Task: estimate the MACE-MPA-0 (machine-learned potential) result for Sn2CuAuNi8 in P3m1.
Answer: volume 13.0 Å³/atom

Task: estimate the optB88-vdW result for tetragonal CsO2 (+2.4% biaxial strain in the (001) plane, other dimensions held).
Answer: calculated band gap 0.00 eV

Task: estimate the DFT (LDA) result for MnCaSb2 in P4/nmm.
Answer: net moment 0.00 μB/atom

Task: estimate the GFN1-xTB (tight binding) result for BP in P63/mmc (+1.5% biaxial strain in the (0001) plane).
Answer: energy relative to the unstrained cell 12.10 meV/atom and mean in-plane stress, positive in tension 7.290 GPa

Q: What does BEEF-vdW give for SiSn in I-4 (-1.6% biaxial strain in the (001) plane)?
A: The volume is 27.3 Å³/atom.

Q: What does DFT-PBEsol give for LiCe2RuO6 in C2/m?
A: The volume is 11.3 Å³/atom.

Q: What does HSE06+D3 give for C6Al2Cl10N2S4 in P-1 (at 1 GPa)?
A: The volume is 21.1 Å³/atom.
Experimentally, C6Al2Cl10N2S4 (P-1) at ambient pressure has a volume of 22.63 Å³/atom (293 K, diffraction).

Task: estimate the HISS result for C6H4ClNO2 in P-1 (at 4.5 GPa).
Answer: calculated band gap 4.54 eV

Q: What does rev-vdW-DF2 give for NiPt2Sc in I4/mmm?
A: The volume is 15.0 Å³/atom.

Q: What does DFT (r2SCAN) give for Zn5Ag in Cmmm (-1.2% biaxial strain in the (001) plane)?
A: The volume is 14.5 Å³/atom.

Task: estimate the DFT (r2SCAN) result for IrAlO4 in I41md (at 2.5 GPa).
Answer: lattice constant a 6.249 Å, lattice constant c 5.964 Å, density 8.077 g/cm³, mean distance to the nearest neighbour 1.884 Å, shortest distance from Ir to its first shell of neighbours 1.914 Å and longest distance from Ir to its first shell of neighbours 1.974 Å

Task: estimate the DFT-PBEsol result for SnSi2O6 in C222.
Answer: volume 16.3 Å³/atom

Q: What does DFT (r2SCAN) give for Sb2Se in C2/m (remark: doubtful: it includes the strain energy of another functional's geometry)?
A: The energy of formation is 0.00 eV/atom.

Task: estimate the PBEsol+DMFT result for Ag5Co2S4Br in I4mm (on the lattice of Na5Co2S4Br).
Answer: largest lasting moment of a d shell in the paramagnet 2.760 μB and largest instantaneous moment of a d shell 2.813 μB

Task: estimate the BLYP result for Y2Ir2Co in Immm (at 10 GPa).
Answer: density of states within about 0.2 eV of the Fermi level 0.992 states/eV per atom, spin polarisation near the Fermi level -43.88 % and largest spin moment on one atom 0.900 μB

Q: What does HSE06+D3(BJ) give for Au2Bi2ZrO4Se2 in I4/mmm (remark: doubtful: it includes the strain energy of another functional's geometry)?
A: The energy of formation is -1.35 eV/atom.

Q: What does DFT-PBEsol give for AlAg2Ti in Fm-3m?
A: The elastic constant C44 is 82.09 GPa and the Poisson's ratio (Hill average) is 0.385.

Q: What does DFT-PBEsol give for Nb3TaAsP3 in Cm (-1.5% biaxial strain in the (001) plane)?
A: The calculated band gap is 0.00 eV.

Task: estimate the DFT (r2SCAN) result for TaHf2TiSi4 in Pmmm (+1.5% uniaxial strain along [100], other dimensions held).
Answer: calculated band gap 0.00 eV

Q: What does DFT-PBEsol give for Tl2ZnTa in P4/mmm?
A: The volume is 19.5 Å³/atom.

Q: What does DFT (r2SCAN) give for Hg3BeS2Se2 in R3m?
A: The elastic constant C44 is 14.39 GPa, the Poisson's ratio (Hill average) is 0.374, the longitudinal speed of sound in a polycrystal is 3.353 km/s, the transverse speed of sound in a polycrystal is 1.506 km/s and the elastic Debye temperature is 173.9 K.

Q: What does DFT (LDA) give for Ni2SiGe in Fm-3m (at 4 GPa)?
A: The density of states within about 0.2 eV of the Fermi level is 0.362 states/eV per atom and the mean Fermi velocity is 6.672 10⁵ m/s.

Q: What does DFT (LDA) give for a 2D sheet of Pt2SSe3 (on the lattice of Ge2SSe3) (remark: doubtful)?
A: The electron affinity is 4.74 eV.

Task: estimate the PET-OMat-S (machine-learned potential) result for Pd3CoFe4 in P4/mmm (remark: without LO-TO splitting).
Answer: top optical phonon 242 cm-1